Simulation summary

optB86b-vdW gives tetragonal CeVO4 in I4_1/amd, no. 141 an elastic tensor component C33 of 285 GPa, an elastic tensor component C44 of 39.3 GPa and an elastic tensor component C66 of 10.4 GPa.
HSE06+D3 gives K3GdF6 in P2_1/c, no. 14 a calculated lowest direct bandgap of 8.42 eV.
HSEsol gives fcc Ir a cell parameter a of 3.802 Å. Experiment gives it a = 3.84 Å (fcc, 298 K).
revPBE gives zinc-blende ZnS in F-43m, no. 216 a ΔE_f of -0.78 eV/atom. In the lab, it shows a formation enthalpy of -202.9 kJ/mol (sphalerite, 298 K).
r2SCAN+rVV10 predicts that marcasite-type RuP2 has a cohesive energy of 5.30 eV/atom.
revPBE gives Li3NiCoMnO6 in C2, no. 5 an atomic volume of 8.8 Å^3/atom.
PBE0 predicts that CrCl3 in C2/m has a spin magnetic moment of Cr of 2.76 Bohr magnetons. In the lab, CrCl3 (R-3) shows an ordered moment of 2.86 μB (single crystal, for Cr, 5.5 K, single-crystal neutron diffraction).
r2SCAN-L gives BaCuSeF in P4/nmm a calculated lowest direct bandgap of 1.65 eV. In the lab, it shows an optical gap of 3.0 eV (at about 300 K).
LAK gives zinc-blende SiC a ΔE_f of -0.21 eV/atom. As measured, it has a formation enthalpy of -65.27 kJ/mol (β, 298.15 K).
LAK predicts that Ba2ZnWO6 in Fm-3m has a cell parameter a of 8.201 Å. When it is measured, a = 8.116 Å.
vdW-DF-cx gives infinite-layer LaNiO2 a spin magnetic moment of Ni of 0.60 Bohr magnetons.
r2SCAN0 gives monazite SmPO4 a cell parameter a of 6.326 Å, a cell length b of 6.868 Å, a c lattice constant of 8.013 Å and an angle between the a and c axes of 126.13 deg. When it is measured, b = 6.89 Å (powder X-ray diffraction, on the paper's own axes).
PET-MAD (a learned potential that was trained on r2SCAN), at its own relaxed structure and not DFT's gives L12 LaPd3 an atomic volume of 18.5 Å^3/atom. Measurements on LaPd3 (Pm-3m) find a volume of 18.89 Å³/atom (diffraction).
OFR2 gives BiTeI in P3m1, no. 156 a ΔE_f of -0.38 eV/atom. As measured, it has a formation enthalpy of -82.58 kJ/mol (298 K, EMF data of Aliev and Babanly 2008).
revTPSS predicts that BaHgSe2 in Pmc2_1, no. 26 has an atomic volume of 31.4 Å^3/atom. When it is measured, the volume is 30.76 Å³/atom (153 K, diffraction).
optB86b-vdW gives Heusler Ru2MnSi a cell parameter a of 5.882 Å. Experiment gives Ru2MnSi (Fm-3m) a = 5.887 Å (L21, 298 K).